Ag (under biaxial strain of -1.5% in the (111) plane) was studied in MS-PBEl, where its density of states within about 0.2 eV of the Fermi level equals 0.259 states/eV per atom and its mean Fermi velocity equals 14.42 10⁵ m/s.
Fe7InN2 (P4/mmm) was studied in r²SCAN+SOC, where its magnetic moment equals 1.69 μB/atom.
Within SCAN, LaPtGa3 (I4mm) is found to have a theoretical band gap of 0.00 eV.
Within MS-PBEl, CaAgAs (P-6m2) is found to have a volume of 23.5 Å³/atom. When CaAgAs (P-62m) is measured, the volume is 21.32 Å³/atom (diffraction).